DFT (r2SCAN) run on Nb3CaO8 (P1, triclinic), Ti incorporated on the Nb sublattice (Ti_Nb) (site 3 of 3), 1 in 9 finished: substitutional energy = -1.92 eV
MACE-MPA-0 (machine-learned potential) run on Al2NP (Pmc2_1, orthorhombic), As incorporated on the N sublattice (As_N), 1 in 16 finished: substitutional energy = 2.70 eV
hybrid DFT (HSE06) run on Ta2V3Rh (P63/mmc), Ti substituting for Ta, 1 in 12 finished: density of states within about 0.4 eV of the Fermi energy = 0.638 states/eV per atom
DFT (r2SCAN) run on La6Ge2AsTe3 (P-1, triclinic), neutral La monovacancy (V_La) (next to 1 As, 2 Ge and 3 Te), 36-atom cell finished: mean radial displacement of the defect's first coordination shell (positive outward) = 0.091 Å, largest displacement magnitude among host-lattice atoms = 0.155 Å
PBEsol+D3(BJ) run on (110) Zn2MgO3 surface (C222_1, orthorhombic), 12.9 Å film (remark: doubtful: it includes the strain energy of another functional's geometry) finished: surface energy per unit area = 2.11 J/m2
rev-vdW-DF2 run on Pd8MgCa3 (Cm, monoclinic), neutral antisite Mg on the Pd sublattice (Mg_Pd) (site 3 of 4), 36-atom cell finished: density of states within about 0.4 eV of the Fermi energy = 0.499 states/eV per atom
DFT (r2SCAN) run on W2TiSiC4 (P3m1), (11-20) surface, 8.0 Å film finished: ionization energy = 4.48 eV
DFT (LDA) run on (100) HgBeS2 surface (Pmn2_1, orthorhombic), 3.7 Å film (remark: doubtful: it includes the strain energy of another functional's geometry) finished: surface energy per unit area = 0.52 J/m2
hybrid DFT (HSE06) run on Al3RhSc2YSi2 (Amm2, orthorhombic), neutral Si monovacancy (V_Si), 36-atom cell finished: density of states within about 0.4 eV of the Fermi energy = 0.288 states/eV per atom
TM run on Sc2Ga3AlN6 (Cmmm), (010) surface, 12.8 Å film finished: ionization energy = 3.78 eV
hybrid DFT (HSE06) run on (100) CdLiCsTe2 surface (I-4m2, tetragonal), 4.6 Å film finished: calculated electronic band gap = 2.81 eV
AM05 run on ZnCu2GeTeSe3 (Cm, monoclinic) (remark: doubtful: it includes the strain energy of another functional's geometry) finished: ΔEf = -0.18 eV/atom
hybrid DFT (HSE06) run on (110) IrV2Te6 surface (C2/m, monoclinic), 7.7 Å film finished: density of states within about 0.2 eV of the Fermi energy = 0.198 states/eV per atom, near-EF spin polarization = 35.74 %, largest atomic spin magnetic moment = 2.302 μ_B
DFT (r2SCAN) run on (001) Ag3Au2Pd2 surface (C2/m, monoclinic), 12.5 Å film finished: average nearest-neighbor distance ⟨dNN⟩ = 2.808 Å, slab thickness d between the centres of the outermost atoms = 11.51 Å, shortest interatomic distance = 2.766 Å
DFT-PBEsol run on YP5 (P21/m), (001) surface, 10.3 Å film finished: surface energy per unit area = 1.48 J/m2
DFT (LDA) run on TaRbSBr4 (C2, monoclinic) finished: calculated largest eigenvalue gap in the neighborhood of the Fermi level = 1.748 eV, calculated electronic gap between occupied and empty levels = 1.748 eV
hybrid DFT (HSE06) run on Ni2Ba3O6 (I4/mmm, tetragonal), Cd incorporated on the Ni sublattice (Cd_Ni), 1 in 8 finished: density of states within about 0.4 eV of the Fermi energy = 0.100 states/eV per atom, near-EF spin polarization = 48.23 %, net spin magnetization integrated over the cell = 10 μ_B, largest atomic spin magnetic moment = 1.978 μ_B
MS-B86bl run on TiSnO3 (P-1, triclinic) finished: calculated largest eigenvalue gap in the neighborhood of the Fermi level = 1.231 eV, calculated electronic gap between occupied and empty levels = 1.231 eV [experiment: TiSnO3 (R-3): band gap = 1.82 eV (powder, diffuse reflectance)]
DFT-PBEsol run on Al4PtCo2Ru (R-3m, rhombohedral), neutral Co monovacancy (V_Co), 32-atom cell finished: density of states within about 0.4 eV of the Fermi energy = 0.398 states/eV per atom
hybrid DFT (HSE06) run on Nb3Ga2C (P4132), V substituting for Nb, 1 in 12 (remark: doubtful: the cell isn't fully relaxed) finished: calculated electronic gap between occupied and empty levels = 0.000 eV
MS-B86bl run on GaFe6Ge (P-6m2, hexagonal), neutral interstitial N atom (N_i), 24-atom cell finished: density of states within about 0.4 eV of the Fermi energy = 0.617 states/eV per atom, near-EF spin polarization = -21.41 %, net spin magnetization integrated over the cell = 40.49 μ_B, largest atomic spin magnetic moment = 2.452 μ_B
DFT (LDA) run on In4Ni4Ca3 (I-43m, cubic) finished: density of states within about 0.4 eV of the Fermi energy = 0.643 states/eV per atom
SOGGA11 run on Ni2SrSi2N (I4/mmm, tetragonal), Ca incorporated on the Sr sublattice (Ca_Sr), 1 in 5 (remark: doubtful: it includes the strain energy of another functional's geometry) finished: substitutional energy = -0.10 eV
DFT-PBEsol run on Mg7ZnO8 (Cm), neutral O interstitial, 32-atom cell finished: calculated largest eigenvalue gap in the neighborhood of the Fermi level = 2.622 eV, calculated electronic gap between occupied and empty levels = 2.622 eV